[r2SCAN+rVV10] YSb3S6 (P21/m), (10-2) surface: surface energy per unit area = 0.30 J/m^2
[an optimally tuned hybrid (PBE-based, with a spin-orbit correction)] Rb2PtC2 (P-3m1): calculated Eg,dir − Eg,fund (OT hybrid functional) = 0.00 eV
[DFT-r2SCAN] HfZr2C3(10-12) (P-3m1) (remark: on (10−12), O next to Hf, H to C and Hf): r²SCAN barrier height ΔE‡ for dissociating adsorbed H2O = 0.29 eV
[DFT-r2SCAN] Sr5Ti5O13 (P-1): density = 4.89 g/cm^3, energy above the convex hull of competing phases = 57 meV atom⁻¹, cohesive energy (E_coh) = 6.24 eV/atom, density of states at the Fermi energy = 0.20 per eV per atom
[r2SCAN+rVV10] CuAlP2S6(001) (C2): surface energy per unit area = 0.14 J/m^2
[DFT-r2SCAN] stannite Cu2CdSiTe4 (I-42m): mean atomic volume = 28.0 Å³ per atom
[DFT-HSE06] SrPtTeO6 (P312): calculated minimum direct band gap = 4.15 eV
[B3LYP] Cu2SiS3 (Cc): calculated E_gap = 2.61 eV; vs measured: band gap = 2.56 eV (powder)
[DFT-r2SCAN] Hf4CN (Imma): mean atomic volume = 15.9 Å³ per atom
[DFT-r2SCAN] Pt4Ag(01-15) (R-3m): surface energy per unit area = 1.52 J/m^2
[r2SCAN+U] Tb2NiMnO6 (P21/c): shear modulus of elasticity = 92 GPa, Young's modulus of elasticity = 239 GPa
[DFT-r2SCAN] RhHf7(P2O7)8 (P1): density = 4.02 g/cm^3, energy above the convex hull of competing phases = 8 meV atom⁻¹, cohesive energy (E_coh) = 6.04 eV/atom
[DFT-r2SCAN] ZrSn15S32(02-21) (R-3m): surface energy per unit area = 0.36 J/m^2
[r2SCAN+rVV10] CdZnTe2(110) (I-42d): surface energy per unit area = 0.40 J/m^2
[the study of doping limits (r2SCAN, against HSE06's band edges)] antifluorite dicalcium germanide: n-type Fermi-level limit below EC = -1.03 eV, EF − EV at the p-type doping limit = 0.30 eV
[r2SCANh] Ga12Al3BP16 (I-43m): magnetization M = 0.00 μ_B/atom